Computed values

formula & space group & case & functional & remark & calculated band gap [eV] & observed \\
\hline
YCo2Ge2(100) surface & I4/mmm & 3.9-Å-thick slab & GGA-PBEsol & - & 0.00 & - \\
Au2Cu3In(10-10) surface & P-62m & 8.5-Å-thick slab & optPBE-vdW & - & 0.00 & - \\
GeSe (germanium selenide) & P3m1 & - & vdW-DF & - & 0.30 & GeSe (Pnma): band gap = 1.2 eV (optical) \\
La5Cu4Zn & P4/mmm & - & HSEsol & - & 0.00 & - \\
L12 YPd3 & Pm-3m & (111) surface, 11.7 Å film & sX-LDA & - & 0.00 & bulk YPd3 (Pm-3m): band gap = 0 eV (a metal, no gap) \\
MnCoAlB2(010) surface & Amm2 & 10.1-Å-thick slab & HSEsol & - & 0.00 & - \\
NaO2 & Pa-3 & (110) surface, 7.7 Å film & rVV10 & - & 0.69 & - \\
Ni2Fe2CoPd2 & Pm & - & PBEsol+DMFT & - & 0.00 & - \\
YMnAu4 & P4/mmm & - & HSE & - & 0.00 & - \\
NiAl2 & - & thin film exposing the (100) face, t_film ≈ 8 Å, surface ∥ parent {100}_tet, In replacing the outermost Al & HSE & - & 0.00 & - \\
ordered PbS0.75Se0.25(010) surface & P21/m & 4.2-Å-thick slab & HSE & - & 2.35 & - \\
Fe2Pd8Au & - & thin film exposing the (001) face, thickness t ≈ 12 Å (ordered-cell indices) & r²SCAN & - & 0.00 & - \\
Mg4ZnSn3(110) surface & P4/mmm & 11.3-Å-thick slab & HISS & - & 0.00 & - \\
NpAsS(100) surface & P4/nmm & 3.8-Å-thick slab & HSE & doubtful & 0.39 & - \\
Au4CuGa2(010) surface & Pbam & 12.0-Å-thick slab & r²SCAN & - & 0.00 & - \\
CdHg4Se2Te3 & R3m & (11-20) surface, 4.5 Å film & HSE & - & 2.01 & - \\
Ga2Al2NP3(11-20) surface & P3m1 & 9.2-Å-thick slab & HSE & - & 2.36 & - \\
MnFe2Co8Ni & Cmm2 & (010) surface, 15.7 Å film & HSE12 & - & 0.00 & - \\
Sr2Ir2Si & C2/c & - & v2-sregTM & - & 0.00 & - \\
Pd2Al & Pnma & (001) surface, 11.7 Å film & mTASK & - & 0.00 & - \\
Ca5MgSe6 & P-62m & - & r²SCAN & - & 2.85 & - \\
HfTi2Si2 & P4/mbm & (100) surface, 10.3 Å film & HSE12s & - & 0.00 & - \\
Sc2OS2 & P4/nmm & - & r2SCAN+D3(BJ) & - & 0.00 & - \\
Fe2CoPtB2(110) surface & Fmm2 & 5.5-Å-thick slab & GGA-PBEsol & - & 0.00 & - \\